vacancy-ordered double perovskite Cs₂WCl₆ by MACE-MPA-0 (machine-learned potential) => cell volume per atom 33.8 Å3/atom; vs lab value: volume = 29.87 Å³/atom (293 K, diffraction)
tetragonal Ti-Co-Ga compound TiCo₂Ga (space group No. 123) by PBEsol => cell volume per atom 11.9 Å3/atom; vs lab value: TiCo2Ga (Fm-3m): volume = 12.50 Å³/atom (diffraction)
orthorhombic gallium aluminum arsenide GaAl₅As₆ (space group No. 25) by PBE => cell volume per atom 23.6 Å3/atom
cubic cesium silver lanthanum chloride Cs₂AgLaCl₆ (space group No. 225) by PBE => cell volume per atom 34.2 Å3/atom